First-principles data

At the DFT (PBE) level, NbMnFe4 in P-6m2 (+2% biaxial strain in the (0001) plane) shows a unit-cell parameter a of 4.850 angstrom, a c-axis lattice parameter of 7.706 angstrom, a density ρ of 7.852 g/cm3, an average nearest-neighbor distance ⟨d<sub>NN</sub>⟩ of 2.509 angstrom, a minimum first-shell distance around Mn of 2.780 angstrom and a largest Mn–ligand distance in the first coordination shell of 2.949 angstrom.
According to DFT (PBE), Ni3Fe in P-6m2 has a unit-cell parameter a of 2.499 angstrom, a c-axis lattice parameter of 8.187 angstrom, a density ρ of 8.696 g/cm3 and an average nearest-neighbor distance ⟨d<sub>NN</sub>⟩ of 2.498 angstrom.
At the DFT (r2SCAN) level, ordered In<sub>0.75</sub>Al<sub>0.25</sub>P in P-43m shows a unit-cell parameter a of 5.794 angstrom, a density ρ of 4.229 g/cm3, an average nearest-neighbor distance ⟨d<sub>NN</sub>⟩ of 2.452 angstrom, a minimum first-shell distance around P of 2.394 angstrom and a largest P–ligand distance in the first coordination shell of 2.549 angstrom.
At the DFT (PBE) level, MgZrF<sub>6</sub> in Fm-3m (pressure: 20 GPa) shows a unit-cell parameter a of 7.603 angstrom, a density ρ of 3.468 g/cm3, an average nearest-neighbor distance ⟨d<sub>NN</sub>⟩ of 1.861 angstrom, a minimum first-shell distance around Mg of 1.848 angstrom, a largest Mg–ligand distance in the first coordination shell of 1.848 angstrom and a volume change of -15.92 %.
At the DFT (r2SCAN) level, a freestanding sheet of Hf<sub>2</sub>Ti<sub>2</sub>S<sub>4</sub>TeSe<sub>3</sub> (uniaxial Δa/a<sub>0</sub> = -0.75%, with a the shortest lattice vector) shows a unit-cell parameter a of 7.208 angstrom, a lattice parameter b of 12.59 angstrom, an average nearest-neighbor distance ⟨d<sub>NN</sub>⟩ of 2.513 angstrom, a vertical height h between the lowest and highest atoms of 3.407 angstrom, a minimum first-shell distance around Ti of 2.436 angstrom and a largest Ti–ligand distance in the first coordination shell of 2.809 angstrom.
According to DFT (PBEsol), PdCo2Ni in P21/m (-1% biaxial strain in the (100) plane) has a unit-cell parameter a of 5.137 angstrom, a lattice parameter b of 2.543 angstrom, a c-axis lattice parameter of 6.992 angstrom, a density ρ of 10.29 g/cm3, an average nearest-neighbor distance ⟨d<sub>NN</sub>⟩ of 2.437 angstrom and a minimum first-shell distance around Ni of 2.455 angstrom.
At the DFT (r2SCAN) level, NaAuC<sub>2</sub>N<sub>2</sub> in R-3 ((0001) in-plane biaxial strain of -0.5%) shows a unit-cell parameter a of 6.444 angstrom, a c-axis lattice parameter of 25.63 angstrom, a density ρ of 4.411 g/cm3, an average nearest-neighbor distance ⟨d<sub>NN</sub>⟩ of 1.523 angstrom, a minimum first-shell distance around C of 1.168 angstrom and a largest C–ligand distance in the first coordination shell of 1.168 angstrom.
According to PBE+D3(BJ), GaBNAs in P-6m2 has a unit-cell parameter a of 3.294 angstrom, a c-axis lattice parameter of 6.780 angstrom, a density ρ of 4.416 g/cm3, an average nearest-neighbor distance ⟨d<sub>NN</sub>⟩ of 1.902 angstrom, a minimum first-shell distance around B of 1.902 angstrom and a largest B–ligand distance in the first coordination shell of 1.902 angstrom.
According to DFT (PBEsol), TiHfCN in P4/mmm (-1.6% uniaxial strain parallel to [001]) has a unit-cell parameter a of 3.161 angstrom, a c-axis lattice parameter of 4.300 angstrom, a density ρ of 9.757 g/cm3, an average nearest-neighbor distance ⟨d<sub>NN</sub>⟩ of 2.150 angstrom, a minimum first-shell distance around Hf of 2.150 angstrom and a largest Hf–ligand distance in the first coordination shell of 2.235 angstrom.
According to DFT (r2SCAN), WTiCSi in R3m has a unit-cell parameter a of 3.074 angstrom, a c-axis lattice parameter of 19.16 angstrom, a density ρ of 8.634 g/cm3 and an average nearest-neighbor distance ⟨d<sub>NN</sub>⟩ of 2.244 angstrom.
According to DFT (PBEsol), Y<sub>2</sub>PCl<sub>3</sub> in P4/mmm (+1% uniaxial strain parallel to [110]) has a unit-cell parameter a of 5.487 angstrom, a c-axis lattice parameter of 5.229 angstrom, a density ρ of 3.324 g/cm3, an average nearest-neighbor distance ⟨d<sub>NN</sub>⟩ of 2.658 angstrom, a minimum first-shell distance around Y of 2.615 angstrom and a largest Y–ligand distance in the first coordination shell of 2.744 angstrom.
At the DFT (r2SCAN) level, Hf2TaNbC4 in C2/m shows a unit-cell parameter a of 21.13 angstrom, a lattice parameter b of 3.213 angstrom, a c-axis lattice parameter of 5.568 angstrom, a density ρ of 11.97 g/cm3, an average nearest-neighbor distance ⟨d<sub>NN</sub>⟩ of 2.258 angstrom and a lattice angle β of the conventional cell of 95.03 °.
According to PBE+U, GdCdO2Br in P21/m has a unit-cell parameter a of 6.614 angstrom, a lattice parameter b of 4.233 angstrom, a c-axis lattice parameter of 8.087 angstrom and a lattice angle β of the conventional cell of 90.50 °.
At the r2SCAN+D3(BJ) level, In3Ga5Se6S2 in P3m1 shows a unit-cell parameter a of 3.808 angstrom, a c-axis lattice parameter of 32.57 angstrom, a density ρ of 4.998 g/cm3, an average nearest-neighbor distance ⟨d<sub>NN</sub>⟩ of 2.492 angstrom, a minimum first-shell distance around In of 2.505 angstrom and a largest In–ligand distance in the first coordination shell of 2.781 angstrom.
At the rev-vdW-DF2 level, tolbachite (CuCl<sub>2</sub>) shows a unit-cell parameter a of 6.815 angstrom, a lattice parameter b of 3.323 angstrom, a c-axis lattice parameter of 6.494 angstrom, a density ρ of 3.470 g/cm3, an average nearest-neighbor distance ⟨d<sub>NN</sub>⟩ of 2.288 angstrom and a lattice angle β of the conventional cell of 119.0 °. Experimentally, CuCl2 (C2/m) has a = 6.897, b = 3.296, c = 6.816 Å (monoclinic layered, 293 K, x-ray powder diffraction, on the paper's own axes) and a density of 3.4 g/cm³ (monoclinic, 298 K).
At the DFT (PBEsol) level, TiTaNbC<sub>3</sub> in P-3m1 (pressure: 8 GPa) shows a unit-cell parameter a of 3.089 angstrom, a c-axis lattice parameter of 15.09 angstrom, a density ρ of 9.532 g/cm3, an average nearest-neighbor distance ⟨d<sub>NN</sub>⟩ of 2.172 angstrom, a minimum first-shell distance around Ti of 2.147 angstrom and a largest Ti–ligand distance in the first coordination shell of 2.168 angstrom.